According to HSE06+D3, MnO₃Cl (Cmc2₁) (pressure: 4 GPa) has a calculated minimum vertical band gap of 2.898 eV. According to HSE06+D3, C18H12F4 (P-1) (+2% uniaxial strain along [010]) has a volume of 10.2 A^3/atom. Measurements on unstrained C18H12F4 (P-1) find a volume of 10.41 Å³/atom (183 K, diffraction). At the DFT-r2SCAN level, FeRuBa₂O₆ (Fm3̄m) (under uniaxial strain of -0.75% in the [111] direction) shows a lattice parameter a of 8.025 Å, a ρ of 6.782 g/cm³, an avg. NN distance rNN of 2.154 Å, a smallest first-neighbour distance of barium of 2.827 Å, a longest Ba–neighbour distance in the first coordination sphere of 2.846 Å and a mean transverse normal strain of 0.181 %. At the DFT-r2SCAN level, CoRhMnGe (F4̄3m) (under uniaxial strain of +2% in the [111] direction) shows a volume of 12.9 A^3/atom.